N3 Ta4 Ti2 [C2/m] by GGA-PBEsol -> heat of formation -1.25 eV/atom
O4 Si1 Sn1 [C2], +1% uniaxial strain along [001] by MS2 (remark: doubtful) -> hole eff. mass (directional harmonic avg.) 7.031 m0
Mo1 O6 W1 [P2₁] by GGA-PBEsol -> heat of formation -2.12 eV/atom
2H-carborundum [P6₃mc], at 10 GPa by r2SCAN meta-GGA -> atomic volume 9.9 Å3/atom [experiment: SiC (P63mc) at ambient pressure: volume 10.34 Å³/atom (diffraction)]
Gd1 Ni3 Si2 [Imma] by PBE+U -> heat of formation -0.68 eV/atom
S7 Te1 W4 [Cm], +1.6% uniaxial strain along [100] by PET-MAD-S 1.6+D3(BJ) (machine-learned potential) -> E(ε) − E(0) 3.210 meV per atom, tension-positive uniaxial stress 3.368 GPa
S1 Se7 Sn1 W3 [P3m1], -0.8% biaxial strain in the (0001) plane by PBE+D3(BJ) -> relative change in the (0001) interplanar spacing 0.294 %
AlPS4 [P-42c], +3% biaxial strain in the (001) plane, other dimensions held by PBE+D3(BJ) (remark: without LO-TO splitting) -> highest optical phonon frequency at Γ 566 cm-1